First-principles data

VMnO3 in #155 was studied in PET-OMat-S (machine-learned potential), where its mean atomic volume equals 11.0 Å³ per atom.
Within PBEsol, Pd2TeS3 in Pc is found to have an E_form of -0.28 eV/atom.
An antimony atom occupying a tin lattice site (next to 2 Ge and 2 Si) in Si5GeSn4 in #8 (doped with 25% antimony) was studied in PBEsol, where its theoretical energy gap between occupied and unoccupied states equals 0.000 eV.
Within HSE06+D3(BJ)-ATM, Cd2GaTaP4 in #25 is found to have a theoretical largest energy gap near the Fermi level of 0.704 eV and a theoretical energy gap between occupied and unoccupied states of 0.704 eV.
Experiment gives undoped ZrO2 (phase not stated) a band gap of 5.8 eV (indirect). A nitrogen atom occupying an oxygen lattice site in ZrO2 (zirconia) in #68 (-3.6% equibiaxial strain parallel to (110), N doping level 12.5%) was studied in PBE, where its theoretical largest energy gap near the Fermi level equals 2.391 eV and its theoretical energy gap between occupied and unoccupied states equals 0.000 eV.
Within BLYP, Au2O3 (gold(III) oxide) in #43 is found to have a theoretical lowest direct bandgap of 1.161 eV.
Within PBE+D3(BJ), a cadmium atom occupying an indium lattice site in InGaS2 in #160 (substituted fraction x = 1/7) is found to have an a of 3.746 Å, a length of lattice vector c of 23.15 Å, an average of the 4 shortest interatomic distances from the doping site of 2.542 Å and a relative change in volume per atom of -0.990 %.
A neutral tungsten-on-hafnium antisite defect in HfWO4 in #123 (24-atom supercell, referenced to the pure elements) was studied in PET-OMAD-S (machine-learned potential), where its energy of formation equals 5.71 eV.
Cd2SeTe in #156 was studied in HSE06@PBE, where its theoretical lowest direct bandgap equals 0.825 eV.
Within LDA, the (100) surface plane of HfZr4O10 in #87 (8.0 Å thick film) is found to have a theoretical lowest direct bandgap of 0.786 eV.
TaVN in #129 was studied in PBEsol, where its E_form equals -1.01 eV/atom.
A (10-11) thin film of NaNbO3 (sodium niobate) (~9 Å thick) was studied in PBEsol, where its ionisation energy equals 6.45 eV.
In experiments on BaTiO3 (Pm-3m), the volume is 13.14 Å³/atom (298 K, diffraction). Within PBE+U, cubic perovskite barium titanate is found to have a mean atomic volume of 13.1 Å³ per atom.
A sheet of GeTeSe was studied in r2SCAN, where its WF equals 5.35 eV.
Within PBEsol, Cl substituting for C (site 3 of 3) in Hf2Zr2C3 in R3m (16.7% Cl) is found to have an a of 3.299 Å, a length of lattice vector c of 33.80 Å, an average of the 6 shortest interatomic distances from the doping site of 2.865 Å and a relative change in volume per atom of 6.445 %.
A (110) film of CdZnTe2 (about 9 Å thick, with S for the outermost Te) was studied in PBE+D3(BJ), where its theoretical VBM–CBM gap equals 1.07 eV.
Within PBEsol, the (100) surface plane of CdHgS2 in #31 (8.3 Å thick film) is found to have a surface energy γ of 0.30 J m-2.
Within PBE, Ge3Sn3N8 in #166 is found to have a compression modulus of 180 GPa.
CrTaO4 (chromium tantalate) in #65 was studied in PBE (remark: without LO-TO splitting), where its highest-frequency Γ mode without LO–TO splitting equals 758 cm⁻¹.
A sheet of beta-GaS in P63/mmc (2 layers) was studied in PET-OMat-S+D3(BJ) (machine-learned potential), where its energy of cleavage equals 0.30 J m-2.
Within LDA, the (001) surface plane of GaAl2 in #15 (9.2 Å thick film) (remark: doubtful) is found to have a N(E) within ~0.2 eV of EF of 0.500 states/eV per atom.
Within PBEsol, the (010) surface plane of MnP-type palladium monogermanide (5.3 Å thick film) is found to have a surface energy γ of 1.30 J m-2.
The (100) surface plane of wurtzite-derived zinc silicon nitride (10.5 Å thick film) was studied in PBE+D3(BJ) (remark: doubtful: it includes the strain energy of another functional's geometry), where its surface energy γ equals 2.34 J m-2.
Bi2As2SeTe5 in #10 was studied in LDA, where its theoretical VBM–CBM gap equals 0.00 eV.